With r2SCAN+U, we obtain for Sr<sub>3</sub>FeTiO<sub>7</sub> (No. 107) an interband contribution to ε<sub>2</sub> at 0.5 eV of 1.9, an interband contribution to ε<sub>2</sub> at 0.75 eV of 1.0, an interband contribution to ε<sub>2</sub> at 1 eV of 0.92, an interband contribution to ε<sub>2</sub> at 1.25 eV of 0.65, an interband contribution to ε<sub>2</sub> at 1.5 eV of 1.4 and an interband contribution to ε<sub>2</sub> at 2 eV of 1.4.
Calculations on CoRhPt2 (Cmmm) with r2SCAN meta-GGA yield a ⟨q<sub>Bader</sub>⟩(Co) of 0.65 e, a ⟨q<sub>Bader</sub>⟩(Rh) of 0.11 e and a ⟨q<sub>Bader</sub>⟩(Pt) of -0.38 e.
With r2SCAN meta-GGA, we obtain for Rh<sub>5</sub>Ir<sub>2</sub>Pt<sub>5</sub> (No. 12) a mean imaginary dielectric constant ε₂ due to interband transitions at wavelengths of 800 to 2500 nm of 74.
With r2SCAN meta-GGA, we obtain for ZrV2Al5 (I4/mmm) a volume dependence of the magnetic moment, ∂ln m/∂ln V of 13.9 and an incompressibility K of 102 GPa.
Calculations on Cs3Cu5O4 (P21/c) with r2SCAN shifted to the HSE06 gap yield a n(589 nm, E ⊥ ab) of 2.01, an index of refraction along b at a wavelength of 589 nm of 2.04 and a refractive index n along [100] at λ = 589 nm of 2.05.
With r2SCAN+rVV10, we obtain for K<sub>6</sub>O<sub>3</sub>Cl (No. 11) a μ<sub>0M</sub> of 0.051 T and a spin polarization at the Fermi level of -100 %.
Calculations on Ca<sub>4</sub>Ga<sub>3</sub>Sn (No. 25) with r2SCAN meta-GGA yield a mean Bader atomic volume of calcium of 16.3 Å3, a mean Bader atomic volume of gallium of 36.9 Å3 and a mean Bader atomic volume of tin of 43.5 Å3.
Calculations on Hf<sub>2</sub>N<sub>2</sub>Se (No. 164) with r2SCAN meta-GGA yield a ΔE<sub>f</sub> of -1.88 eV/atom.
With r2SCAN meta-GGA, we obtain for Y<sub>3</sub>C<sub>2</sub>Bi (No. 194) an Y–C nearest-neighbor distance of 2.40 Å and an Y–Bi nearest-neighbor distance of 3.48 Å.
With r2SCAN meta-GGA, we obtain for TiTcBe4 (F-43m) an absorption cross section per particle volume (C<sub>abs</sub>/V) for a small sphere immersed in water, 400 to 700 nm of 7.8 μm²/μm³ and an absorption cross section per particle volume (C<sub>abs</sub>/V) for a small sphere immersed in water, 700 to 1350 nm of 3.2 μm²/μm³.
With r2SCAN meta-GGA, we obtain for Sc<sub>4</sub>Rh<sub>2</sub>Pd (No. 166) a Drude plasma frequency of 4.08 eV, an rms band velocity at the Fermi level of 4.83 ×10⁵ m/s, a ρλ of 14.8 ×10⁻¹⁶ Ω m², a minimum plasma frequency of 4.05 eV, a ħω_p (max) of 4.13 eV and a product of resistivity and electron mean free path along the most favourable axis of 14.2 ×10⁻¹⁶ Ω m².
With r2SCAN meta-GGA, we obtain for Na<sub>3</sub>Ag(CO<sub>3</sub>)<sub>2</sub> (No. 12) a principal component of the electric field gradient at the silver site of 10.5 ×10²¹ V/m², a (V<sub>xx</sub> − V<sub>yy</sub>)/V<sub>zz</sub> at the Ag site of 0.29, a principal component of the electric field gradient at the carbon site of 3.03 ×10²¹ V/m² and a (V<sub>xx</sub> − V<sub>yy</sub>)/V<sub>zz</sub> at the C site of 0.09.
With r2SCAN meta-GGA, we obtain for TbCo9Si2 (No. 141) a principal component of the electric field gradient at the silicon site of 2.24 ×10²¹ V/m² and a (V<sub>xx</sub> − V<sub>yy</sub>)/V<sub>zz</sub> at the Si site of 0.45.
With r2SCAN meta-GGA, we obtain for Cu<sub>3</sub>F<sub>8</sub> (No. 14) an elastic stiffness C46 of 1.6 GPa.
With r2SCAN meta-GGA, we obtain for Nb6MnGa2 (P-62m) an interband contribution to ε<sub>2</sub> at 0.5 eV of 75, an interband contribution to ε<sub>2</sub> at 0.75 eV of 66, an interband contribution to ε<sub>2</sub> at 1 eV of 44, an interband contribution to ε<sub>2</sub> at 1.25 eV of 33, an interband contribution to ε<sub>2</sub> at 1.5 eV of 32 and an interband contribution to ε<sub>2</sub> at 2 eV of 24.
With r2SCAN meta-GGA, we obtain for BaAu<sub>2</sub> (No. 141) a ⟨q<sub>Bader</sub>⟩(Ba) of 1.39 e and a ⟨q<sub>Bader</sub>⟩(Au) of -0.70 e.
Calculations on ZrPd<sub>5</sub>Ge (No. 123) with r2SCAN meta-GGA yield a Pd–Ge nearest-neighbor distance of 2.52 Å, a shortest Pd–Pd bond length of 2.82 Å and a Zr–Pd nearest-neighbor distance of 2.82 Å.
Calculations on Ti<sub>4</sub>NbN (No. 15) with r2SCAN meta-GGA yield a real part of the dielectric function at 633 nm of 0.96 and an Im(ε) at 633 nm of 22.
With r2SCAN meta-GGA, we obtain for ZnSi23 (Pm-3n) a shortest Si–Si bond length of 2.35 Å and a Zn–Si nearest-neighbor distance of 3.24 Å.
Calculations on RbAgHfS<sub>3</sub> (No. 11) with r2SCAN + SOC yield a hole-band spin splitting of 0.00 meV, a spin-splitting parameter α of the valence band of 0.00 eV Å, an energy separation of the spin-split conduction bands of 0.00 meV and a spin-splitting strength α in the conduction band of 0.00 eV Å.
In experiments on C19H16N2OS (P1), the volume is 9.97 Å³/atom (100 K, diffraction). Calculations on C<sub>19</sub>H<sub>16</sub>N<sub>2</sub>OS (No. 1) with r2SCAN+rVV10 yield an average volume per atom of 9.6 Å^3/atom.
Calculations on La<sub>2</sub>Pd<sub>4</sub>AuSi<sub>3</sub> (No. 115) with r2SCAN meta-GGA yield a Drude plasma frequency of 4.38 eV, an rms band velocity at the Fermi level of 5.07 ×10⁵ m/s, a ρλ of 14.0 ×10⁻¹⁶ Ω m², a minimum plasma frequency of 3.18 eV, a ħω_p (max) of 4.87 eV and a product of resistivity and electron mean free path along the most favourable axis of 11.5 ×10⁻¹⁶ Ω m².
Calculations on LaY3Pd12 (P4/mmm) with r2SCAN meta-GGA yield a principal component of the electric field gradient at the lanthanum site of -1.41 ×10²¹ V/m², a (V<sub>xx</sub> − V<sub>yy</sub>)/V<sub>zz</sub> at the La site of 0.00, a La quadrupolar coupling constant C<sub>Q</sub> (absolute value) of 7.04 MHz and a highest nuclear quadrupole resonance frequency of lanthanum of 1.51 MHz.
Calculations on LaPd2Zn5 (Immm) with r2SCAN meta-GGA yield a hyperbolic bandwidth of 0.00 eV and a mean imaginary dielectric constant ε₂ due to interband transitions at wavelengths of 800 to 2500 nm of 54.
Calculations on Ba2FeScO5 (P21/m) with r2SCAN+U yield a K/μ of 2.30, a compressional wave velocity of 5.38 km s⁻¹, a transverse sound velocity of 2.82 km s⁻¹, a Debye sound velocity v<sub>D</sub> of 3.16 km s⁻¹, a Θ<sub>D</sub> of 377 K and a minimum lattice contribution to the thermal conductivity of 0.99 W m⁻¹ K⁻¹.
With r2SCAN+rVV10, we obtain for YIn<sub>2</sub>AlS<sub>6</sub> (No. 15) a centroid of the occupied S 3p PDOS (E<sub>VBM</sub> = 0) of -2.11 eV.
With r2SCAN+U, we obtain for HgNiGe<sub>2</sub>O<sub>6</sub> (No. 15) a ΔE<sub>f</sub> of -1.48 eV/atom.
With r2SCAN meta-GGA, we obtain for NbNi8RhAl2 (P4/mmm) a number of 4d electrons per niobium atom in filled states of 4.2, a Nb 4d-band center vs. E<sub>F</sub> (occupied states) of -3.60 eV, a number of 3d electrons per nickel atom in filled states of 8.8, a Ni 3d-band center vs. E<sub>F</sub> (occupied states) of -2.02 eV, a number of 4d electrons per rhodium atom in filled states of 8.3 and a Rh 4d-band center vs. E<sub>F</sub> (occupied states) of -3.50 eV.
Calculations on Na<sub>4</sub>GeS<sub>4</sub> (No. 114) with HSE06 hybrid DFT yield a theoretical direct band gap of 3.55 eV and a theoretical E<sub>g</sub> (with SOC) of 3.55 eV.
Calculations on La4RhAg (C2/c) with r2SCAN meta-GGA yield a ρλ figure of merit along the worst transport axis of 29.9 ×10⁻¹⁶ Ω m² and a spin polarisation of the current of -6 %.
Calculations on Mg<sub>3</sub>MnN<sub>3</sub> (No. 194) with r2SCAN meta-GGA yield a c-axis hole effective mass of 0.19 m₀.
With r2SCAN+U+rVV10 shifted to the HSE06 gap, we obtain for MnS<sub>2</sub>O<sub>6</sub>F<sub>2</sub> (No. 147) a direct absorption edge (α = 1 μm⁻¹) of 6.90 eV, a theoretical onset–gap separation (E<sub>onset</sub> − E<sub>gap</sub>) of 0.51 eV, a direct absorption edge (α = 10 μm⁻¹) of 8.47 eV, an α at 589 nm (direct transitions only) of 0.00 per μm and a photovoltaic efficiency limit of a 0.5 μm film from direct optical transitions of 0.0 %.